First-principles data

MgIrSn in F-43m by DFT-PBEsol → bulk modulus B0 114 GPa
cubic Na3AgIn2 in No. 227 by DFT-r2SCAN → bulk modulus B0 25 GPa
Zn2SnO4 in P4122 by DFT-r2SCAN → bulk modulus B0 164 GPa; vs experiment: Zn2SnO4 (inverse cubic spinel, Fd-3m): bulk modulus 150 GPa (300 K, high-pressure synchrotron powder XRD)
ε-Ag3Sn in Pmmn by DFT-r2SCAN → bulk modulus B0 90 GPa
tetragonal MgRu4Si3 in No. 123 by DFT-r2SCAN → bulk modulus B0 243 GPa
monoclinic Cs2GeTe3 in No. 12 by r2SCAN+rVV10 → bulk modulus B0 11 GPa
tetragonal TiVGe in No. 139 by DFT-r2SCAN → bulk modulus B0 160 GPa
ZnTe in F-43m by DFT-r2SCAN → bulk modulus B0 50 GPa; vs experiment: bulk modulus 51 GPa (cubic ZnS type, mean cation polyhedral modulus, equals crystal's by symmetry)
tetragonal YNi4P2 in No. 136 by DFT-r2SCAN → bulk modulus B0 182 GPa
ScMgIr2 in Fm-3m by DFT-r2SCAN → bulk modulus B0 169 GPa
orthorhombic ScNiC2 in No. 38 by DFT-r2SCAN → bulk modulus B0 183 GPa
ErNb3C4 in R-3m by DFT-r2SCAN → bulk modulus B0 263 GPa
tetragonal LiGe in No. 88 by DFT-r2SCAN → bulk modulus B0 45 GPa
tetragonal zirconium dioxide by r2SCAN+rVV10 → bulk modulus B0 196 GPa; vs experiment: ZrO2 (P21/c): bulk modulus 159 GPa (powder, 298 K, synchrotron X-ray diffraction under hydrostatic pressure)
ZnV2O6 in C2 by r2SCAN+rVV10 → bulk modulus B0 15 GPa; vs experiment: ZnV2O6 (monoclinic ambient phase, C2/m): bulk modulus 129 GPa (300 K, high-pressure synchrotron powder XRD)
orthorhombic GdCo2NiB2 in No. 65 by DFT-r2SCAN → bulk modulus B0 200 GPa
rhombohedral silver aluminium sulfide (AgAlS2) in No. 166 by r2SCAN+rVV10 → bulk modulus B0 81 GPa
orthorhombic yttrium(III) iodide (YI3) in No. 63 by r2SCAN+rVV10 → bulk modulus B0 20 GPa
rhombohedral GdCo12B6 in No. 166 by DFT-r2SCAN → bulk modulus B0 217 GPa
tetragonal KGa2Sn2 in No. 139 by DFT-r2SCAN → bulk modulus B0 42 GPa
orthorhombic LuYSc2O6 in No. 31 by DFT-r2SCAN → bulk modulus B0 180 GPa
cubic iron ditelluride (FeTe2) in No. 205 by DFT-r2SCAN → bulk modulus B0 36 GPa
tetragonal NbCu2Ga5 in No. 139 by DFT-r2SCAN → bulk modulus B0 119 GPa
spinel cadmium cobaltite by r2SCAN+U → bulk modulus B0 209 GPa